[DFT-r2SCAN] monoclinic MgMnOS (space group Cm) (remark: doubtful: it includes the strain energy of another functional's geometry): E_form = -1.7 eV per atom
[DFT-PBEsol] hexagonal In₂AlN₃ (space group P6₃mc): G_VRH = 64.98 GPa, Young's modulus (Voigt–Reuss–Hill average) = 170.7 GPa, elastic stiffness constant C11 = 238.4 GPa, elastic stiffness constant C12 = 107.2 GPa, elastic stiffness constant C13 = 97.31 GPa
[DFT-PBE] hexagonal Nb₂MoCo₉ (space group P6₃mc): largest local magnetic moment (spin contribution) = 1.560 μ_B
[DFT-r2SCAN] monoclinic Ga₃AsP₂O₁₂ (space group C2), +1.6% biaxial strain parallel to (100): lowest zone-centre optic mode frequency (negative when imaginary) = 47.66 cm^-1, mean clamped-ion dielectric constant = 2.679, mean long-wavelength refractive index = 1.637
[DFT (LDA)] cubic SiGe₃C₄ (space group P4̄3m), -1.5% biaxial strain parallel to (111): E_strain = 8.993 meV atom⁻¹, average in-plane stress (tensile positive) = -8.543 GPa
[DFT-r2SCAN] tetragonal ScNbO₄ (space group P4̄m2) (remark: doubtful): electron effective mass = 0.68 m_e
[SCAN] cubic SrTiO3 (space group Pm-3m): theoretical band gap = 2.3 eV; vs expt.: band gap 3.2 eV (298 K)
[r2SCAN+D3(BJ)-ATM] delta-MoN (space group P63mc), -3% uniaxial strain along [0001] (remark: doubtful: the average over energy may be far from the value at the Fermi level itself, and can even change the other way): density of states N(E) averaged over approximately E_F ± 0.4 eV = 0.348 states/eV per atom
[DFT-r2SCAN] rhombohedral FePd (space group R3̄m): V/N = 14 Å^3/atom
[GLLB-SC] monoclinic TiGeSiO₆ (space group P2), -3% [010] uniaxial strain, lateral dimensions fixed (remark: doubtful): electron effective mass = 4.29 m_e
[CHGNet 0.3.0 (machine-learned potential)] Ta4MnS8 (space group P63/mmc), +1.2% biaxial strain in the (0001) plane: V/N = 19 Å^3/atom
[MS2] CoPdGeSi (space group Pmm2), on the lattice of CoNiGeSi: density of states N(E) averaged over approximately E_F ± 0.2 eV = 0.221 states/eV per atom, average Fermi velocity = 5.520 10⁵ m/s, largest local magnetic moment (spin contribution) = 0.600 μ_B
[DFT-PBEsol] Ag2O3 (space group Fdd2), -0.5% uniaxial strain along [001]: largest Ag–ligand distance in the first coordination shell = 2.036 Å, average transverse strain = 0.145 %
[DFT-HSE06] FeI2, sheet: magnetization M = 1.3 μB per atom
[PET-OMAD-S+D3(BJ) (machine-learned potential)] orthorhombic W₂MoSi₆ (space group C222), +1% (001) biaxial strain, out-of-plane dimension fixed: lowest zone-centre optic mode frequency (negative when imaginary) = 148.2 cm^-1
[DFT-PBEsol] tetragonal Hf₄ZrN₅ (space group I4/mmm): density of states N(E) averaged over approximately E_F ± 0.2 eV = 0.305 states/eV per atom
[PET-OMat-S (machine-learned potential)] cubic Cu₂Te (space group Fm3̄m), at a pressure of 6 GPa: lowest zone-centre optic mode frequency (negative when imaginary) = 112.3 cm^-1
[MACE-MPA-0 (machine-learned potential)] monoclinic HfVS₄ (space group Pc): bulk modulus B = 49 GPa
[PBE+D3(BJ)] VHfTaSe6 (space group P3m1), +1.5% biaxial strain in the (0001) plane: cell parameter a = 3.569 Å, c-axis lattice parameter = 17.80 Å, crystallographic density D_x = 7.479 g/cc, mean distance to the closest neighbouring atom = 2.595 Å, min. Se–1NN distance = 2.525 Å, largest Se–ligand distance in the first coordination shell = 2.644 Å
[DFT-PBE] orthorhombic ZrTi₃O₈ (space group C222), uniaxial [001] strain of -0.8%: E_strain = 0.394 meV atom⁻¹, uniaxial tensile stress (negative in compression) = -1.168 GPa
[SevenNet-0 (machine-learned potential)] In5Al3P8 (space group R3m), R3m order with 38% unlike pairs: energy relative to the R3m ordering with 25% unlike pairs = -1.492 meV atom⁻¹
[GW (G0W0@PBE)] beta-H₂CdO₂, -0.8% biaxial strain parallel to (0001): theoretical band gap = 3.3 eV; vs expt.: H2CdO2 (P-3m1): band gap 4.45 eV (nanostructure, 40 nm, optical absorption)
[PET-OMAD-S (machine-learned potential)] ZrTi3Si2Ge2 (space group Pmm2) (remark: without LO-TO splitting): highest phonon wavenumber at q = 0 (without LO–TO splitting) = 349 cm^-1
[rev-vdW-DF2] hexagonal FeVN₂Cl₂ (space group P6̄m2), uniaxial [11̄00] strain of +2%: V/N = 15 Å^3/atom
[GLLB-SC] trigonal MgZnSSe (space group P3m1), at a pressure of 3 GPa: hole effective mass m_h* harmonically averaged over directions = 0.456 m_e
[DFT-PBE] DyRe2Fe10 (space group Immm): V/N = 13 Å^3/atom
[DFT-PBEsol] monoclinic Nb₇NiSi₈ (space group Pm): V/N = 15 Å^3/atom
[DFT-PBEsol] monoclinic CuNi₃Sn₂Bi (space group Cm), uniaxial [001] strain of -2%: density of states N(E) averaged over approximately E_F ± 0.2 eV = 0.486 states/eV per atom, E_strain = 2.008 meV atom⁻¹, uniaxial tensile stress (negative in compression) = -2.195 GPa
[optB88-vdW] rhombohedral InGaZnO₄ (space group R3m), uniaxial [112̄0] strain of -0.5%: theoretical band gap = 1.2 eV; vs expt.: unstrained InGaZnO4 (R-3m): band gap 3.27 eV (powder, optical gap)
[PBE+D4] Cd2Hg2SeSTe2 (space group Pmm2), -2.25% biaxial strain in the (010) plane: E_strain = 6.654 meV atom⁻¹, average in-plane stress (tensile positive) = -1.492 GPa
[DFT-r2SCAN] ZnO (space group F-43m), +3.6% shear strain between [001] and [110]: electron effective mass = 0.18 m_e; vs expt.: unstrained ZnO (P63mc): electron mass 0.24 mₑ
[PET-OMAD-S (machine-learned potential)] hexagonal ScAl₂Sb₃ (space group P6̄m2) (remark: without LO-TO splitting): highest phonon wavenumber at q = 0 (without LO–TO splitting) = 263 cm^-1